Simulation summary

Crystal; Space group; Case; Functional; Remark; Result; experiment
Pt; -; +1% uniaxial strain along [001]; SCAN; -; volume 14.8 Å³/atom; unstrained Pt (Fm-3m): volume 15.09 Å³/atom (diffraction)
CrMo2Pd6Zn3; Cmmm; -; PBEsol+SOC; not the ground state; net moment 0.28 μB/atom; -
zinc blende BP; -; -3.6% biaxial strain in the (111) plane, other dimensions held; HSE06; -; calculated smallest direct gap 3.840 eV; BP (F-43m): smallest direct gap 4.25 eV (film, photo- and electroreflectance)
Al2GaInSb4; P-4m2; -; PET-OMAD-S (machine-learned potential); -; "elastic constant C44 32.45 GPa; Poisson's ratio (Hill average) 0.275; Vickers hardness (empirical estimate) 3.786 GPa; longitudinal speed of sound in a polycrystal 4.029 km/s; transverse speed of sound in a polycrystal 2.244 km/s; elastic Debye temperature 238.8 K"; -
Cd3SeTe2; P3m1; -; r2SCAN; -; volume 33.0 Å³/atom; -
BIn3PSb3; R3m; -; PET-OMat-S (machine-learned potential); without LO-TO splitting; top optical phonon 510 cm-1; -
Ca3Cu2P4Zn2; P-3m1; -1.5% uniaxial strain along [0001]; r2SCAN; without LO-TO splitting; top optical phonon 327 cm-1; -
BaHf4O12Sr3; P4/mmm; -; G0W0+BSE; -; refractive index at 589 nm with excitons 2.021; -
Co3Fe2Mn; P4/mmm; -; r2SCAN; -; volume 11.5 Å³/atom; -
C4CaY; Cmmm; -; PBEsol; -; bulk modulus 94 GPa; -
AsRbSn; R3m; -; PET-MAD-S 1.6 (machine-learned potential); -; "shear modulus (Hill average) 20.47 GPa; Young's modulus (Hill average) 49.76 GPa; elastic constant C11 56.18 GPa; elastic constant C12 14.71 GPa; elastic constant C13 15.95 GPa; elastic constant C33 56.75 GPa"; -
Co2CuO4Sr; P4/mmm; -; PBEsol; -; calculated band gap 0.00 eV; -
S7SeTi2W2; P3m1; +1.5% biaxial strain in the (0001) plane; PBEsol+DMFT; -; "largest lasting moment of a d shell in the paramagnet 0.108 μB; largest instantaneous moment of a d shell 1.484 μB; mass enhancement of the quasiparticles 1.088"; -
AgCuHf2; P4/mmm; -; WC; -; "density of states within about 0.2 eV of the Fermi level 1.044 states/eV per atom; mean Fermi velocity 4.168 10⁵ m/s"; -
Al2CO; P-4m2; +4.5% biaxial strain in the (001) plane; PBEsol on HSE06 bands + SOC; -; "electron mobility at 300 K (mean over directions) 475.9 cm²/(V s); electron mobility at 300 K (in the strained plane, on average) 270.6 cm²/(V s); electron mobility at 300 K (normal to the strained plane) 886.7 cm²/(V s); hole mobility at 300 K (mean over directions) 120.8 cm²/(V s); hole mobility at 300 K (in the strained plane, on average) 54.84 cm²/(V s); hole mobility at 300 K (normal to the strained plane) 252.8 cm²/(V s)"; -
GeNi2PY; I4mm; -; r2SCAN; -; "density 6.919 g/cm³; mean distance to the nearest neighbour 2.425 Å; lattice constant a 3.934 Å; lattice constant c 9.613 Å; mean distance from the Ni site to its 4 nearest neighbours 2.297 Å"; -
CMoNNb; R3m; at 10 GPa; PBEsol; -; volume 10.3 Å³/atom; -
Sc4SiO8; C2/m; -; PBEsol; without LO-TO splitting; top optical phonon 900 cm-1; -
AuGeMn2; P4/mmm; -; AM05; -; lowest optical phonon at the zone centre (negative if imaginary) 108.5 cm⁻¹; -
Ba2Sn3O8; C2/m; +0.75% biaxial strain in the (001) plane; rigid-ion Morse (force field); -; "energy relative to the unstrained cell 0.759 meV/atom; mean in-plane stress, positive in tension 0.982 GPa"; -
HfSe2SnTe2; P-3m1; -2.4% uniaxial strain along [0001]; rVV10; without LO-TO splitting; top optical phonon 221 cm-1; -
Hf3In2Al; P4/mmm; -; AM05; -; calculated band gap 0.00 eV; -
GeO6SnTi; P312; on the lattice of SnGeSiO6; PBEsol; without LO-TO splitting; top optical phonon 810 cm-1; -
PtSSe3V; Pm; -; r2SCAN+D3(BJ); -; mean distance from the V site to its 6 nearest neighbours 2.489 Å; -